Simulation summary

| formula | space group | system | method | remark | result | experiment |
|---|---|---|---|---|---|---|
| TaW | Cmme | (010) surface, 11.5 Å film | r2SCAN | - | calculated bandgap energy 0.0 eV | - |
| trigonal InGaNAs(11-20) slab | P3m1 | 7.5 Å thick film | LDA | doubtful: it includes the strain energy of another functional's geometry | surface energy 0.7 J/m2 | - |
| orthorhombic TaNbAl<sub>6</sub> | Cmmm | zirconium dopant on a niobium site (ZrNb), -0.75% (010) epitaxial strain ({001} in tetragonal indexing), dopant fraction 1/4 | PBEsol | - | substitution energy -0.1 eV | - |
| monoclinic Sb<sub>3</sub>GaSe<sub>4</sub>Te<sub>2</sub> | Cm | ultrathin sheet, 1L nanosheet | r2SCAN+D3(BJ) | doubtful | electron affinity (EA) 4.5 eV | - |
| monoclinic SnSSe | C2/m | - | vdW-DF-C09 | - | calculated largest energy gap near the Fermi level 0.631 eV; calculated energy gap between occupied and unoccupied states 0.631 eV | SnSSe (alloy, P-3m1): band gap = 1.59 eV (nanostructure, diffuse reflectance) |
| Ga5As4Sb | Cm | neutral Ga vacancy (site 3 of 5), 30-atom cell | WC | doubtful | cell spin magnetic moment 0.455 μB; maximum spin magnetic moment on a single atom 0.083 μB | - |
| monoclinic Bi<sub>3</sub>SbSeTe<sub>5</sub> | Cm | ultrathin sheet, 1L nanosheet | r2SCAN+D3(BJ) | doubtful: it includes the strain energy of another functional's geometry | heat of formation -0.2 eV atom⁻¹ | - |
| MnP | Pnma | (100) surface, 10.3 Å film | PBEsol | - | net magnetic moment μ 0.8 μB/atom | - |